## GaAl3S6 (Cm)
HSE06@PBE results
theoretical energy gap: 2.65 eV

## Al4TeSeS2 (P3m1)
PET-OMAD-S+D3(BJ) (machine-learned potential) results
average volume per atom: 23.1 Å^3/atom

## V3MnP4O16 (Pm)
r²SCAN results
net magnetic moment μ: 0.42 μ_B/atom

## ZrNb2CN2 (Immm)
PBE results
average DOS within approximately ±0.2 eV of the Fermi level: 0.389 states/eV per atom

## HfTaSi2O8 (C2/m)
PBE+D3(BJ) results
enthalpy of formation: -2.76 eV per atom

## Th2BiO2I (P4mm)
r²SCAN results
remark: doubtful: it relaxed to a cell whose proportions differ from the given one's by over 8%
bulk modulus K: 27 GPa

## W3Hf5Si6Ge2 (Pmm2)
LAK results
average DOS within approximately ±0.4 eV of the Fermi level: 0.391 states/eV per atom

## Cd2CrGe2 (Imm2), on the lattice of Hg2CrGe2
BLYP results
theoretical energy gap: 0.00 eV

## WMo2 (Fmmm), +2% uniaxial strain along [010]
PBE results
d_max from W to its first coordination shell: 2.779 Å
average lateral strain: -0.601 %

## 14H-SiC (P3m1), -1.6% biaxial strain in the (0001) plane
PBE0@PBE results
theoretical energy gap: 3.29 eV
lab value: unstrained SiC (6H, P63mc): band gap = 3.0 eV (300 K)

## Ir4SiGe3 (Cm), on the lattice of Co4SiGe3
PBE+rVV10L results
average DOS within approximately ±0.2 eV of the Fermi level: 0.344 states/eV per atom

## TaPtSe4 (P2/m)
RPBE results
theoretical energy gap: 0.00 eV

## CaFeH3 (Pm-3m)
PBEsol results
crystal density: 3.964 g/cc
average nearest-neighbor distance: 1.874 Å
cell parameter a: 3.461 Å
mean Fe-site bond distance (CN = 6): 1.730 Å

## HfPtS2Se2 (P2/m)
PBE+D3(BJ) results
remark: without LO-TO splitting
top zone-centre optical mode: 320 1/cm

## MoRu2Al (Fm-3m)
PET-OMat-S (machine-learned potential) results
speed of sound (longitudinal, polycrystalline): 5.936 km s⁻¹
transverse elastic wave velocity in the polycrystal: 2.767 km s⁻¹
Debye temperature derived from elastic moduli: 382.6 K

## CoMnCTe (Pmn21)
r²SCAN results
theoretical energy gap: 0.00 eV

## CdAlS2Cl (P2/m), at 4.5 GPa
PBEsol+D3(BJ) results
average volume per atom: 19.8 Å^3/atom

## NaLiTaVO6 (R3)
GLLB-SC results
electron band mass: 2.98 m0

## Pb4AsTe2Br (P1), P1 order
PBE results
energy relative to the ordered C2/m structure: -0.962 meV per atom

## VO2 (I4/mmm), spins ferromagnetic
PBEsol results
net magnetic moment μ: 0.32 μ_B/atom

## t-ZrO2
PBE0 results
theoretical direct gap Eg,dir: 6.572 eV
lab value: ZrO2 (tetragonal, P42/nmc): smallest direct gap = 5.87 eV (film, nanostructure, 5 nm layers in Al2O3 nanolaminate, Al2O3 absorption subtracted, optical transmission and reflection)

## PbSnSTe (C2/m)
PET-MAD-S 1.6 (machine-learned potential) results
remark: without LO-TO splitting
top zone-centre optical mode: 158 1/cm

## beta-Ca3Al2N4, +2% uniaxial strain along [001], other dimensions held
HSE06@PBE results
theoretical energy gap: 4.01 eV

## CuPt-ordered Ga2PAs (R3m)
PBE results
crystal density: 4.579 g/cc
average nearest-neighbor distance: 2.411 Å
cell parameter a: 3.976 Å
cell length c: 19.49 Å
mean Ga-site bond distance (CN = 4): 2.436 Å

## Pt3Cu (Pmmm)
PET-OMat-S (machine-learned potential) results
enthalpy of formation: -0.07 eV per atom

## ScPb2TaO6 (Pmm2)
PBEsol results
enthalpy of formation: -2.43 eV per atom

## TiSiO4 (F-43m)
PBEsol results
modulus of rigidity (Hill average): 25.66 GPa
VRH-averaged elastic modulus E: 71.69 GPa
elastic modulus C11: 138.6 GPa
elastic modulus C12: 104.6 GPa
elastic modulus C44: 33.86 GPa

## Pb2HfTiO6 (P4mm), at 10 GPa
PBE results
average volume per atom: 12.8 Å^3/atom

## SnGe3Se4 (Pm)
LAK results
remark: doubtful: it includes the strain energy of another functional's geometry
enthalpy of formation: -0.15 eV per atom

## ferroelectric LiNbO3
LDA results
total-energy difference E − E_R-3c: -25.14 meV per atom

## PbF2 (Fm-3m), -2.4% biaxial strain in the (001) plane
WC+SOC results
theoretical energy gap: 4.05 eV
lab value: unstrained PbF2 (Fm-3m): band gap = 5.84 eV (298 K, reflectance)

## Hf2ZrO6 (P-3m1)
r²SCAN results
electron band mass: 1.12 m0